Computed values

MnFe2Pd4Ni5 in Pmm2, orthorhombic | r²SCAN | net magnetization 1.24 μB per atom
SiO2 in P6322 | PBEsol | cell volume per atom 16.0 Å^3/atom; vs measured: SiO2 (P3221): volume = 12.56 Å³/atom (diffraction)
TiMoSe4 in P-6m2, hexagonal, at 6 GPa | LDA (VWN) | theoretical band gap E_g 0.00 eV
HfZr2Ti2N5 in R-3m, rhombohedral | RPBE | density of states within about 0.2 eV of the Fermi energy 0.352 states/eV per atom
Ba2ZrTaO6 in P4/mmm, tetragonal | MACE-MPA-0 (machine-learned potential) | cell volume per atom 14.8 Å^3/atom
CoNi3Si4 in R3, rhombohedral, biaxial ε_∥ = -1%, (0001) plane | PBEsol | density of states within about 0.2 eV of the Fermi energy 0.269 states/eV per atom | E(ε) − E(0) 2.423 meV per atom | half-trace of the in-plane stress tensor (compression negative) -3.549 GPa
tetragonal zirconium(IV) oxide | rigid-ion Morse (force field) (remark: doubtful) | cell volume per atom 11.0 Å^3/atom; vs measured: volume = 11.13 Å³/atom (diffraction)
W3Mo in Pm-3n, cubic | PBEsol | theoretical density 16.98 g/cm^3 | mean NN distance 2.585 angstrom | a 5.021 angstrom | average distance from the Mo site to its 12 nearest neighbors 2.807 angstrom
AsAl2BN4 in Pm, +1.5% biaxial strain in the (001) plane | PBE+D3 | theoretical band gap E_g 1.31 eV
Mn2CoNi in P4/mmm, tetragonal | PET-OMat-S (machine-learned potential) | elastic stiffness coefficient c44 101.5 GPa | Poisson's ratio (Voigt–Reuss–Hill average) 0.309 | longitudinal wave speed c_L in a polycrystal 5.829 km s⁻¹ | isotropic aggregate V_S 3.066 km s⁻¹ | elastic Debye temperature θ_D 445.2 K
Fe2SbTe in P-6m2, hexagonal, uniaxially strained by +0.8% along [0001] | PBEsol | net magnetization 0.57 μB per atom
SnGeHf2O8 in Cmm2, orthorhombic, at 6 GPa | PBE | electron effective mass 0.43 mₑ
MnSe (manganese monoselenide) in P6_3/mmc, hexagonal, biaxial ε_∥ = +1%, (10-10) plane | PBEsol | net magnetization 0.00 μB per atom
Ag2SeTe in R-3m, rhombohedral | PET-OMat-S (machine-learned potential) | elastic stiffness coefficient c44 30.81 GPa | Poisson's ratio (Voigt–Reuss–Hill average) 0.377 | longitudinal wave speed c_L in a polycrystal 3.383 km s⁻¹ | isotropic aggregate V_S 1.501 km s⁻¹ | elastic Debye temperature θ_D 177.5 K
HfNb2Si3 in Cmmm, orthorhombic | LAK (remark: doubtful: it includes the strain energy of another functional's geometry) | formation energy -0.27 eV per atom
ZnS (zinc monosulfide) in P6_3mc, hexagonal, biaxial ε_∥ = +3%, (0001) plane | PBEsol | harmonic average of the effective mass of holes over crystal directions 0.372 mₑ | E(ε) − E(0) 15.43 meV per atom | half-trace of the in-plane stress tensor (compression negative) 4.347 GPa; vs measured: unstrained ZnS (phase not stated): hole mass = 0.59 m_e
Ge2Sn in P-3m1 | PBE | cell volume per atom 28.1 Å^3/atom
Hf2SnS3Se3, sheet, +1.5% biaxial strain in its plane | r²SCAN | valence band maximum below the vacuum level 6.40 eV
PtSn3S7Se in P3m1, trigonal | rev-vdW-DF2 | theoretical lowest direct bandgap 1.070 eV
WSbI in P-6m2, hexagonal, at the lattice parameters of WBiI | LDA | density of states within about 0.2 eV of the Fermi energy 0.987 states/eV per atom
TiHfO4 in F-43m, cubic, biaxial ε_∥ = -0.5%, (001) plane | PET-MAD-S 1.6 (machine-learned potential) | E(ε) − E(0) 0.179 meV per atom | half-trace of the in-plane stress tensor (compression negative) -0.213 GPa
Ni4SiGe3 in Pm, monoclinic, +3% biaxial (001) strain at constant perpendicular cell length | MACE-MPA-0 (machine-learned potential) | E(ε) − E(0) 21.94 meV per atom | half-trace of the in-plane stress tensor (compression negative) 8.124 GPa
Co2Pt3Ni in C2/m, -0.5% biaxial strain in the (001) plane | PBEsol | cell volume per atom 13.0 Å^3/atom
CsInMoS4 in F-43m | HSEsol | theoretical lowest direct bandgap 1.844 eV